Calculated properties

AuPtMnCo2Al5 (Pm), fixed Al5Co2MnPtNi cell
functional: DFT-LDA
density of states N(E) averaged over approximately E_F ± 0.2 eV: 0.589 states/eV per atom
spin polarisation of the electronic states near the Fermi level: -4.07 %
largest local magnetic moment (spin contribution): 0.891 μ_B

CrNb2Si6 (C222)
functional: PET-OMat-S (machine-learned potential)
minimum optical phonon frequency ω_min at the Γ point (imaginary modes negative): 154.7 cm-1

ZrTiNb4Si12 (P2)
functional: DFT (PBEsol)
calculated E_g: 0.0 eV

ordered WS1.5Se0.5 (P-3m1)
functional: PBE+D3(BJ)
energy relative to the P3m1 ordering: 1.090 meV/atom

ordered Si3.5Ge0.5C3 (R3m), at p = 6 GPa
functional: rev-vdW-DF2
volume per atom: 11 A^3/atom

Nb2TaV3C6 (P-6), sheared by +1.2% between the [11-20] and [1-100] axes
functional: DFT (PBEsol)
density of states N(E) averaged over approximately E_F ± 0.4 eV: 0.526 states/eV per atom
strain energy E_s: 0.308 meV/atom
shear stress σ_s: 0.756 GPa

AlGaInN3 (Cm), +2.4% biaxial (010) strain at constant perpendicular cell length
functional: revPBE
electron band mass: 0.14 m_e

TaTiSiGe (Pmmm)
functional: DFT (PBE)
formation energy from the elements: -0.3 eV atom⁻¹

RuZrP (Pnma), -1% uniaxial deformation along [001]
functional: r2SCAN meta-GGA
first-shell P bond distance (max.): 2.767 Å
mean ε_trans: 0.316 %

ordered In1.5Al0.5NSb (Pmm2)
functional: PET-OMAD-S (machine-learned potential)
minimum optical phonon frequency ω_min at the Γ point (imaginary modes negative): 26.12 cm-1

ordered Mg0.5Cd0.5Cl2, two-dimensional structure, uniaxial strain ε_yy = -1%, y in-plane and ⊥ shortest lattice vector
functional: PBE+D3(BJ)
ionization energy: 7.9 eV

Pt3Ni3P2 (P-4m2)
functional: PET-OMat-S (machine-learned potential)
volume per atom: 13 A^3/atom

HfTiO4 (I-4m2), at 3 GPa
functional: DFT (PBEsol)
volume per atom: 12 A^3/atom

SnSb (P4/mmm)
functional: PET-OMAD-S (machine-learned potential)
minimum optical phonon frequency ω_min at the Γ point (imaginary modes negative): 29.48 cm-1

Sc4RuZnGa2 (R-3m), -2.25% uniaxial strain along [0001], other dimensions held
functional: PET-OMAD-S (machine-learned potential)
strain energy E_s: 5.823 meV/atom
tension-positive uniaxial stress: -4.894 GPa

NbTeSe, sheet
functional: r2SCAN meta-GGA
density of states N(E) averaged over approximately E_F ± 0.2 eV: 0.937 states/eV per atom

ZrSiC2 (P6_3mc), (0001)-plane biaxial strain: +3%
functional: GW (G0W0 from PBEsol)
calculated lowest direct bandgap: 1.347 eV

AlGa2ScO6 (R3), fixed ScIn2AlO6 cell
functional: DFT (PBE)
incompressibility: 115 GPa

CsAgO (I4/mmm)
functional: CHGNet 0.3.0 (machine-learned potential)
volume per atom: 28 A^3/atom
lab value: volume 26.96 Å³/atom (diffraction)

Pb3C2Ge (P3m1)
functional: DFT-LDA
remark: doubtful: the k-mesh, or the interpolation on it, may be too coarse
density of states N(E) averaged over approximately E_F ± 0.2 eV: 0.244 states/eV per atom

HfTi2TaSi8 (Pm)
functional: PET-MAD-S 1.6 (machine-learned potential)
remark: without LO-TO splitting
highest-frequency Γ mode without LO–TO splitting: 454 cm-1

hcp Au (P6_3/mmc)
functional: DFT (PBE)
incompressibility: 136 GPa
lab value: Au (phase not stated): bulk modulus 167 GPa (300 K, isothermal, from equation-of-state fit)

BiKO2 (R-3m)
functional: WC
hole eff. mass (directional harmonic avg.): 2.246 m_e

2H-InCuO2 (P6_3/mmc)
functional: GW (G0W0 from PBE)
calculated lowest direct bandgap: 1.934 eV